DFT results

Crystal	Space group	System	Functional	Calculated maximum bandgap in the neighbourhood of the Fermi energy [eV]	Calculated E_gap (HOMO-LUMO) [eV]	measured
1T-HfSe2	P-3m1	Zr substituting for Hf, 1 in 9	PBE0@PBE	1.664	1.664	undoped HfSe2 (P-3m1): band gap = 1.24 eV (300 K, transmittance and thermoreflectance)